First-principles data

PBE+D3(BJ) run on MoSTe (space group P-3m1), +1.5% biaxial strain in the (0001) plane finished: mean atomic volume = 21.1 Å3/atom
PBEsol run on CuInSnO4 (space group Pmc21, no. 26), at 10 GPa finished: electronic density of states near the Fermi level (within about 0.4 eV) = 0.175 states/eV per atom
PET-MAD-S 1.6 (machine-learned potential) run on CuGe4Se2Te3 (space group Cm, no. 8) (remark: without LO-TO splitting) finished: top zone-centre optical mode = 198 1/cm
r2SCAN run on Cu2SnO4 (space group I-42m) finished: mean atomic volume = 12.3 Å3/atom
PBEsol run on InAlN2 (space group P3m1, no. 156) (remark: doubtful: it includes the strain energy of another functional's geometry) finished: energy relative to the P-6m2 phase = -247.8 meV/atom
r2SCAN run on ZnSiP2 (space group I-42d, no. 122), on the lattice of ZnGeP2 finished: bulk modulus B0 = 74 GPa [experimental value: unstrained ZnSiP2 (I-42d): bulk modulus = 97.5 GPa (powder)]
MACE-MPA-0 (machine-learned potential) run on CdZnO2 (space group R3m, no. 160) (remark: without LO-TO splitting) finished: top zone-centre optical mode = 517 1/cm
PBE run on Au7Ag3Sn2Bi3 (space group P3m1, no. 156) finished: mean atomic volume = 23.8 Å3/atom
PBE+U run on V2Mn9FeO16 (space group C2/m) finished: net magnetization = 0.39 μ_B/atom
PBE run on TaPbS2 (space group P63/mmc, no. 194) finished: E_f = -0.87 eV atom⁻¹
PBE run on rutile VO2 finished: mean atomic volume = 10.0 Å3/atom [experimental value: volume = 9.77 Å³/atom (diffraction)]
HSE06@PBE run on InGa2Al3N6 (space group P3m1, no. 156), -3% uniaxial strain along [0001], other dimensions held finished: calculated direct band gap = 2.582 eV
vdW-DF-cx run on HfZr2TiN4 (space group C2/m), -1% uniaxial strain along [001] finished: electronic density of states near the Fermi level (within about 0.2 eV) = 0.366 states/eV per atom
HSE06@PBE run on LaLuO3 (space group P3m1, no. 156), +1.5% biaxial strain in the (0001) plane finished: calculated energy gap = 5.87 eV [experimental value: unstrained LaLuO3 (perovskite, Pnma): optical gap = 5.6 eV]
SevenNet-l3i5 (machine-learned potential) run on Ni3Tl2S2 (space group R-3m) finished: mean atomic volume = 18.0 Å3/atom
PBE run on HgSiN2 (space group P3m1, no. 156), -1.2% biaxial strain in the (11-20) plane finished: (11-20) out-of-plane strain = 1.181 %
PBE run on SnHfO2S (space group P4/mmm), at 2 GPa finished: harmonic mean of the directional hole effective masses = 0.137 m_e
PBE+rVV10L run on Ga3PSb2 (space group P3m1, no. 156) finished: calculated energy gap = 0.00 eV
PBE run on Hf4Nb (space group P-3m1, no. 164), at 2 GPa finished: electronic density of states near the Fermi level (within about 0.2 eV) = 0.864 states/eV per atom
RPBE run on NiAl2 (space group I4/mmm, no. 139), -1% biaxial strain in the (001) plane finished: electronic density of states near the Fermi level (within about 0.2 eV) = 0.282 states/eV per atom, mean magnitude of the group velocity on the Fermi surface = 7.624 10⁵ m/s, energy relative to the unstrained structure = 1.322 meV/atom, mean in-plane stress σ∥ (positive = tensile) = -1.162 GPa
LDA run on Mn2Ir4HgGe (space group R-3m, no. 166) finished: mean atomic volume = 14.1 Å3/atom
PBE+D3(BJ) run on Be3CS (space group P3m1, no. 156), -3.6% biaxial strain in the (0001) plane, other dimensions held (remark: without LO-TO splitting) finished: top zone-centre optical mode = 782 1/cm
r2SCAN run on C14 Laves phase NbFe2 finished: electronic density of states near the Fermi level (within about 0.4 eV) = 0.968 states/eV per atom, spin polarization near the Fermi level = 23.87 %, max. atomic spin moment ms = 2.438 μB
optB88-vdW run on In2AlPSb2 (space group I-4m2, no. 119) (remark: without LO-TO splitting) finished: top zone-centre optical mode = 315 1/cm
r2SCAN+D4+SOC run on HAlO2 (space group Pmn21, no. 31) finished: mean atomic volume = 7.0 Å3/atom [experimental value: volume = 7.05 Å³/atom (diffraction)]
PBE+U run on weberite-type Na2NiGaF7 finished: calculated E_CBM − E_VBM over the mesh k-points only (may exceed the true Eg, taken as 0 if below 0.1 eV) = 4.66 eV
PET-OMAD-S (machine-learned potential) run on Sn4S5Se3 (space group Cm) finished: G_VRH = 25.14 GPa, Young's modulus E in the Hill approximation = 61.77 GPa
PBEsol run on SiGe7 (space group Cm, no. 8), at 2 GPa finished: electronic density of states near the Fermi level (within about 0.2 eV) = 0.019 states/eV per atom
PBE+D3(BJ) run on NbSnS4 (space group C2/m, no. 12), +2.4% biaxial strain in the (100) plane, other dimensions held finished: electronic density of states near the Fermi level (within about 0.2 eV) = 0.401 states/eV per atom, energy relative to the unstrained structure = 10.24 meV/atom, mean in-plane stress σ∥ (positive = tensile) = 3.241 GPa
PBE run on K4Cl3Br (space group Pmmm), +2.4% biaxial strain in the (010) plane finished: harmonic mean of the directional hole effective masses = 1.011 m_e
LDA run on Sn3SSe5 (space group P3m1) finished: calculated energy gap = 0.35 eV [experimental value: Sn3SSe5 (alloy, P-3m1): optical gap = 1.41 eV (300 K, piezoreflectance)]
PET-OMat-S (machine-learned potential) run on HfGa4 (space group Im-3m, no. 229) finished: E_f = 0.10 eV atom⁻¹